Simulation summary

[HSE06@PBE] wurtzite GaN in P63mc: calculated band gap Eg = 3.15 eV [measured: band gap 3.36 eV (hexagonal, 300 K)]
[r2SCAN] Al6MoNb in Cmmm: calculated band gap Eg = 0.00 eV
[rev-vdW-DF2] TaPtTe4 in P2/m: formation enthalpy = -0.18 eV/atom
[rev-vdW-DF2] PdZrNb2Si4 in Pm, on the lattice of Nb2TiPdSi4: near-Fermi-level density of states (DOS, window half-width ≈ 0.2 eV) = 0.381 states/eV per atom
[LDA] hexagonal GaInO3 in P63/mmc: a-axis lattice constant = 3.300 Å, c-axis length = 11.95 Å, calculated density = 6.854 g/cm3, mean nearest-neighbour distance = 1.974 Å, smallest first-neighbour distance of gallium = 1.905 Å, distance from Ga to its farthest first-shell neighbor = 1.943 Å [measured: a = 3.31, c = 12.039 Å (database record of J. Inorg. Nucl. Chem. 30)]
[PET-MAD-S 1.6 (machine-learned potential)] AlAg in P4/mmm: volume per atom = 16.4 Å3/atom [measured: AlAg (R-3m): volume 17.18 Å³/atom (diffraction)]
[PBEsol] HfTiO4 in P21/c, +1% uniaxial strain along [100]: lowest zone-centre optic mode frequency (negative when imaginary) = -155.6 cm⁻¹
[rev-vdW-DF2] TlSe-type InGaTe2 in I4/mcm: calculated density = 6.100 g/cm3, mean nearest-neighbour distance = 2.863 Å, a-axis lattice constant = 8.389 Å, c-axis length = 6.803 Å, d_min(Ga–any atom) = 2.684 Å
[LDA] VTiHf2N4 in Cmmm: near-Fermi-level density of states (DOS, window half-width ≈ 0.2 eV) = 0.461 states/eV per atom, spin polarisation near the Fermi level = -3.26 %, max. atomic spin moment ms = 0.797 μB
[GLLB-SC] WMoS2Se2 in P3m1, at 1.5 GPa: electron band mass = 0.53 m_0
[WC] HfMn6Sn6 in P6/mmm: net magnetization = 1.00 μB per atom
[r2SCAN] Ba3ZrNb2O9 in P-3m1: formation enthalpy = -3.27 eV/atom
[PBEsol] PbGe4 in I-4m2, +3.6% biaxial strain in the (001) plane: volume per atom = 27.1 Å3/atom
[PBEsol] GaAlSc3N5 in Cm: volume per atom = 10.3 Å3/atom
[rVV10] Li4Fe4As3Bi in P4mm, no spin (remark: doubtful: it includes the strain energy of another functional's geometry): relative energy vs. the run started from ferromagnetic order = 9.38 meV per Fe atom
[PBE] CoRu2W in P4/mmm: volume per atom = 13.5 Å3/atom
[TPSS] B2 FeCo (remark: doubtful): mean Fermi speed = 3.720 10⁵ m/s
[TPSS] GaScMgO4 in R3m (remark: doubtful): directionally averaged hole effective mass (harmonic mean) = 1.462 m_0
[rSCAN] Nb2CO in R-3m: near-Fermi-level density of states (DOS, window half-width ≈ 0.2 eV) = 0.264 states/eV per atom, mean Fermi speed = 7.991 10⁵ m/s
[PBEsol] Sb2Ge3O9, 2D form, +1% uniaxial strain in its plane, at right angles to a shortest lattice vector: E(ε) − E(0) = 0.117 meV/atom, uniaxial stress (tension positive) = 0.184 N/m
[PBEsol] KCsGe2Br6 in Pm, -1% uniaxial strain along [100] (remark: doubtful): directionally averaged hole effective mass (harmonic mean) = 1.925 m_0
[WC] Fe2KSb2 in I4/mmm: net magnetization = 0.82 μB per atom
[rev-vdW-DF2] LaB6 in Pm-3m, +1.5% shear strain between [110] and [001]: near-Fermi-level density of states (DOS, window half-width ≈ 0.2 eV) = 0.136 states/eV per atom, E(ε) − E(0) = 0.707 meV/atom, τ_shear = 1.435 GPa
[HSE06] BaSnCO in P3m1, on the lattice of PbSnCO: calculated direct gap Eg,dir = 1.617 eV